Calculated properties

Al2AsP [P-4m2] | GFN1-xTB (tight binding) | atomic volume: 21.4 Å³ per atom
CaO6Ru2Sr [P4/mmm] | DFT (PBEsol) | B0: 187 GPa
MgSr [Pm-3m] | DFT (PBE) | atomic volume: 36.6 Å³ per atom
Ge2Sb2Te5 [Cm], +2% biaxial strain in the (001) plane | DFT (PBEsol) | unit-cell parameter a: 13.61 Å | b lattice parameter: 6.100 Å | lattice constant c: 9.523 Å | crystal density: 6.170 g/cm³ | mean nearest-neighbour distance: 2.852 Å | shortest Ge nearest-neighbour distance: 2.752 Å; vs experiment: unstrained Ge2Sb2Te5 (trigonal, P-3m1): density 6.441 g/cm³ (X-ray density)
cubic GeTe [Fm-3m] | DFT (PBE) | theoretical minimum vertical band gap: 0.349 eV
N3Ta2V [P3] | DFT (PBEsol) | ΔEf: -1.33 eV per atom
CsCl-type CdSm | MACE-MPA-0 (machine-learned potential) | atomic volume: 27.8 Å³ per atom; vs experiment: volume 26.81 Å³/atom (diffraction)
AlBPSb [P3m1] | DFT (PBE) (remark: without LO-TO splitting) | ω_max(Γ): 641 cm^-1
Se5Te4 [P1], P1 order with 44% unlike pairs | PET-OMAD-S (machine-learned potential) | energy relative to the P1 ordering with 89% unlike pairs: 24.51 meV atom⁻¹
MgCoO2 [R-3m] | DFT (PBE) | atomic volume: 9.5 Å³ per atom
Ba2CaO8V2 [R-3m] | PBE+U | ΔEf: -2.99 eV per atom
SSeSn, nanosheet, on the lattice of PtSSe | HSEsol | theoretical minimum vertical band gap: 1.654 eV